Computed values

CsKLaBiSe4 (P2/m) was studied in r²SCAN (remark: doubtful), where its harmonic mean of the directional hole effective masses equals 0.790 mₑ. Co1 O4 Pt1 (I41md) (ferromagnetic configuration) was studied in LDA, where its net spin moment equals 0.27 μ_B/atom. Ir7 Ni5 (Pmm2) was studied in SevenNet-l3i5 (machine-learned potential), where its formation energy per atom equals 0.05 eV atom⁻¹. O2 Si1 (P212121) (ε_biax = +2% in the (010) plane) was studied in GLLB-SC, where its harmonic mean of the directional hole effective masses equals 2.045 mₑ. Within GGA-PBEsol, Ca2 F2 O1 (P-3m1) is found to have a formation energy per atom of -3.55 eV atom⁻¹. Within GGA-PBEsol, Al4 Co5 Ta1 (P4/mmm) (at 12 GPa) is found to have a calculated electronic band gap of 0.00 eV. Fe6 Ir2 Pd1 Pt1 (P4mm) was studied in r²SCAN (remark: not the ground state; doubtful: it relaxed to a cell whose proportions differ from the given one's by over 8%), where its net spin moment equals 2.11 μ_B/atom. SbB3P3As (Cm) was studied in GFN1-xTB (tight binding), where its volume per atom equals 15.5 A^3/atom. TiNbAl6 (Cmme) (at 8 GPa) was studied in GGA-PBEsol, where its volume per atom equals 14.8 A^3/atom. An isolated sheet of Mo1 Nb1 S4 (under an in-plane biaxial strain of +2%) was studied in GFN1-xTB (tight binding), where its calculated electronic band gap equals 0.00 eV. Within LDA, Al2 Ga2 N1 Sb3 (C2) is found to have a calculated electronic band gap of 0.00 eV. Within BEEF-vdW, TaVAl6 (Cmmm) (remark: doubtful: it includes the strain energy of another functional's geometry) is found to have a ΔE relative to the P4/mmm configuration of 1.024 meV/atom. Within r²SCAN+D3(BJ), MgAl2O4 spinel (Fd-3m) (+1.5% axial strain in the [111] direction) is found to have a calculated electronic band gap of 6.17 eV. Au1 Co1 Ga2 La1 (P4/nmm) was studied in HSE (remark: without LO-TO splitting), where its highest phonon wavenumber at q = 0 (without LO–TO splitting) equals 241 cm^-1. Within LDA, FeAu4PdSb (P4/mmm) (remark: not the ground state; doubtful: it includes the strain energy of another functional's geometry) is found to have a formation energy per atom of 0.18 eV atom⁻¹. C1 Nb1 (P63/mmc) was studied in r²SCAN, where its volume per atom equals 11.2 A^3/atom. When C1 Nb1 (Fm-3m) is measured, the volume is 11.16 Å³/atom (diffraction). Within rVV10, ordered Hf0.25Zr0.5Ti0.25Te2 (P2/m) (at 2 GPa) is found to have a volume per atom of 28.9 A^3/atom. Within LDA, Cu1 Ge6 Y2 (Amm2) is found to have an electronic density of states near the Fermi level (within about 0.2 eV) of 0.237 states/eV per atom. Hf4AuIn3 (I4/mmm) was studied in vdW-DF-cx, where its calculated electronic band gap equals 0.00 eV. S1 Te1 V1 (P2/m) was studied in r²SCAN, where its electronic density of states near the Fermi level (within about 0.2 eV) equals 0.414 states/eV per atom, its DOS spin polarization near E_F equals 78.15 % and its max. atomic spin moment m_s equals 1.488 μ_B. Within rev-vdW-DF2, Sb4 Te3 (R-3m) (ε_biax = -0.75% in the (0001) plane) is found to have a volume per atom of 32.0 A^3/atom. When unstrained Sb4 Te3 (R-3m) is measured, the volume is 31.50 Å³/atom (293 K, diffraction). Pd1 W1 Zr6 (I4/mmm) (lattice parameters set to Nb6WPd values) was studied in SevenNet-0 (machine-learned potential), where its bulk elastic modulus equals 214 GPa. CrSn2 (P6222) (+1.5% biaxial strain in the (0001) plane) was studied in PBEsol+DMFT, where its largest lasting magnetic moment of any d shell in the paramagnetic regime equals 3.484 μ_B and its largest instantaneous d-shell moment m_inst equals 3.740 μ_B. n = 2 Ruddlesden–Popper Ba3Hf2S7 (applied [110]–[001] shear of +1.2%) was studied in B3LYP, where its calculated electronic band gap equals 1.93 eV.